Calculated properties

| formula | symmetry | system | functional | computed VBM–CBM gap [eV] | observed |
|---|---|---|---|---|---|
| zinc-blende CdTe | F-43m | +2% biaxial strain in the (001) plane, other dimensions held | HSE06@PBE | 1.28 | unstrained CdTe (β, F-43m): band gap 1.44 eV (300 K) |
| Nowotny–Juza ZnLiP | - | - | LDA | 1.09 | band gap 2.04 eV (half-Heusler) |
| AlB$_{2}$N$_{3}$ | I-4m2 | +1% biaxial strain in the (100) plane | GW (G0W0@PBE) | 4.45 | - |
| Ca$_{2}$PI | R-3m | - | HSE06@PBE | 2.43 | - |
| BAlN2 | P3m1 | - | GLLB-SC | 6.86 | - |
| Zn$_{2}$MgSe$_{3}$ | I-4m2 | - | PBE+U | 1.80 | - |
| GeSiC2 | R3m | - | AM05 | 0.23 | - |
| ordered In$_{0.5}$Al$_{0.5}$P | P3m1 | -3% biaxial strain in the (0001) plane | PBEsol | 1.06 | In0.5Al0.5P (alloy, F-43m): smallest direct gap 2.69 eV (film, 5 K) |
| MoC2 | P6/mmm | on the lattice of MoB2 | PBE | 0.00 | - |
| Al$_{2}$InNAs$_{2}$ | I-4m2 | +2% biaxial strain in the (001) plane | HSE06 | 0.61 | - |
| beta-cristobalite SiO$_{2}$ | I-42d | at 2 GPa | HSE06@PBE | 8.04 | SiO2 (phase not stated) at ambient pressure: band gap 9.0 eV (indirect) |
| α-AlLiO$_{2}$ | R-3m | at 1.5 GPa | GW (G0W0@PBE) | 9.37 | - |